Computed values

With PBE, we obtain for rock-salt calcium sulphide an atomic volume of 23.4 Å3/atom. As measured, it has a volume of 23.03 Å³/atom (diffraction).

With PBEsol, we obtain for TiAl3 in Cmmm an atomic volume of 15.9 Å3/atom.

Calculations on zinc-blende ZnS with PBEsol yield a K$_0$ of 79 GPa. In experiments on ZnS (F-43m), the bulk modulus is 77.1 GPa (sphalerite, 298 K, adiabatic, from single-crystal constants).

With PBE+D3(BJ), we obtain for 2H-tin(IV) sulfide (+1% biaxial strain in the (0001) plane) an atomic volume of 22.7 Å3/atom.

With PBEsol, we obtain for delafossite AgInO2 in R-3m (-0.5% biaxial strain in the (0001) plane) an a-axis length of 3.258 angstrom, a lattice constant c of 18.88 angstrom, a ρ$_{calc}$ of 7.308 g/cm^3, a mean NN distance of 2.092 angstrom, a minimum first-shell distance around Ag of 2.067 angstrom and a longest Ag–neighbour distance in the first coordination sphere of 2.067 angstrom. Experimentally, unstrained AgInO2 (3-layer polytype, R-3m) has a = 3.276, c = 18.875 Å (powder X-ray diffraction).

With PBEsol, we obtain for yttrium diboride (YB$_2$) in P6/mmm (on the lattice of ScB2) a DOS within ~0.2 eV of E$_F$ of 0.407 states/eV per atom, a Fermi velocity averaged over the Fermi surface of 5.401 10⁵ m/s, an isotropically averaged Drude plasma energy of 5.982 eV, a free-carrier plasma energy in the ab plane of 6.188 eV, a free-carrier plasma energy in the c direction of 5.549 eV and a ⟨ρλ⟩ (orientational average) of 8.300 10⁻¹⁶ Ω m².

Calculations on BPS4 in I-4 with MACE-MPA-0 (machine-learned potential) yield a K$_0$ of 35 GPa.

With PBEsol, we obtain for WTaC$_2$ in Imm2 a ρ(300 K) of 31.2 μΩ cm.